formula	space group	system	method	remark	result	expt.
AuZn15Sn16Sb32	P-4, #81	NSP calculation	HSEsol	-	volume 30.9 Å³ per atom	-
P2-sodium cobalt oxide	-	-	DFT (r2SCAN)	-	shear modulus 96 GPa; Young's modulus 239 GPa	-
Mn5Fe	Cmmm, #65	-	DFT (r2SCAN)	the magnetic order is undecided	largest atomic moment 3.66 μB; magnetisation 0.00 T; size of the spin polarisation at Fermi level 0.00 %; lead of parallel spins over the best other order -175 meV per magnetic atom	-
CaCuIn3	Pnma, #62	-	r2SCAN+rVV10	-	elongation of the equilibrium shape 1.03; flatness of the equilibrium shape 1; share of the equilibrium shape on its main form of face 25 %; mean surface energy of the equilibrium shape 0.896 J/m²; formation energy of a 5 nm particle -0.183 eV per atom; sphericity of the equilibrium shape 0.96	-
NaAgGe	Pnma, #62	-	DFT (r2SCAN)	-	net magnetic moment 0.00 μB per atom	-
diiron nickel tetraoxide (NiFe2O4)	P4122, #91	-	r2SCAN+U	-	formation energy -1.60 eV per atom	NiFe2O4 (trevorite, Fd-3m): formation enthalpy -1070.5 kJ/mol (298 K)
HgPdP2O7	C2/c, #15	-	the study of doping limits (r2SCAN, against HSE06's band edges)	-	n-type doping limit below the conduction-band bottom 0.775 eV; p-type doping limit above the valence-band top 0.15 eV	-
Fe5B2	Cmmm	double counting: fixed, kelvin: 600	r2SCAN+DMFT at 600 K with a fixed double counting	-	magnetic ions' share of the states at the poorer edge of the gap by DMFT, taken as 0 if there is no gap or a wide band sets it 0.00 %	-
GeAs4Te7	P-3m1, #164	-	the study of doping limits (r2SCAN+rVV10, against HSE06's band edges)	-	n-type doping limit below the conduction-band bottom 0.55 eV; p-type doping limit above the valence-band top -0.02 eV	-
Zn2HfO4	C2/m	-	r2SCAN, of the electrons alone, at long wavelengths	-	refractive index 1.974; birefringence 0.085	-
karrooite (magnesium dititanate)	-	(023) surface plane	DFT (r2SCAN)	-	surface energy 0.87 J/m²	-
LiCaNi2As2	P-3m1	-	DFT (r2SCAN)	-	formation energy -0.76 eV per atom	-
LaNi4Zn8(310) slab	I4/mmm, #139	NSP calculation	DFT (r2SCAN)	-	surface energy 1.32 J/m²	-
Y3Fe5O12 garnet	-	-	r2SCAN+U	-	formation energy -2.58 eV per atom	formation enthalpy -4980 kJ/mol (cubic garnet, powder, 298 K, oxide melt drop solution calorimetry)
Ca2Ta2O7	Fd-3m	-	hybrid DFT (HSE06)	-	calculated least direct gap 3.79 eV; calculated band gap with spin-orbit coupling 3.74 eV	-
W7Mo24Ge(311) slab	Fm-3m, #225	-	DFT (r2SCAN)	-	surface energy 3.36 J/m²	-
Rb3CuSe2	R-3c, #167	-	r2SCAN+rVV10	-	elongation of the equilibrium shape 1.411; flatness of the equilibrium shape 1; share of the equilibrium shape on its main form of face 51 %; mean surface energy of the equilibrium shape 0.30 J/m²; formation energy of a 5 nm particle -0.940 eV per atom; sphericity of the equilibrium shape 0.90	-
angelellite (Fe4O3(AsO4)2)	-	-	r2SCAN+U	-	volume 11.2 Å³ per atom	volume 11.08 Å³/atom (diffraction)
thorium digermanide (ThGe2)	Cmmm, #65	(010) surface plane	DFT (r2SCAN)	-	adsorption energy of whole H2O in r2SCAN -0.87 eV	-
Sc5Ni4Ge6	Immm, #71	-	r2SCAN+rVV10	-	shear modulus 71 GPa; Young's modulus 179 GPa	-
Y6MoO12	R-3, #148	-	hybrid DFT (HSE06)	-	calculated band gap 3.84 eV	-
chalcopyrite cadmium germanium diphosphide	I-42d, #122	-	DFT (r2SCAN)	-	energy of the cheapest swap of two unlike atoms 1.60 eV	-
Mo2GaC MAX phase	P63/mmc, #194	neutral V_Ga	DFT (r2SCAN)	-	change of the net moment by a vacancy 0.00 μB	-
Be26PdSe27	F-43m, #216	-	HSEsol	-	density 4.48 g/cm³; energy above competing phases 43 meV/atom	-
LaPtAl3	I4mm, #107	-	DFT (r2SCAN)	-	volume 20.4 Å³ per atom	-
B1 zirconium(IV) carbide	-	-	r2SCAN+rVV10	-	volume 13.0 Å³ per atom	volume 12.98 Å³/atom (298 K, diffraction)
Y3In5	Cmcm, #63	-	DFT (r2SCAN)	-	shear modulus 28 GPa; Young's modulus 73 GPa	-
Sc20O19	I4/m, #87	-	DFT (r2SCAN)	-	net magnetic moment 0.00 μB per atom	-
Zr8N5	P-4m2, #115	dilute Y impurity	DFT (r2SCAN)	-	heat of solution of Y on Zr's site 0.16 eV; heat of solution of Y on Zr's site at saturation 0.49 eV; change of volume by one atom of Y on Zr's site 4.9 Å³	-
Pb4GeTeS4	R3m, #160	-	HSE06 with spin-orbit coupling	-	excess of the least direct gap over the band gap by HSE06 with spin-orbit coupling 0.00 eV	-
Zr5C3Sb2	R-3m, #166	-	DFT (r2SCAN)	-	bulk modulus 154 GPa	-
BaCaTi2O6	I4mm, #107	-	DFT (r2SCAN)	-	net magnetic moment 0.00 μB per atom	-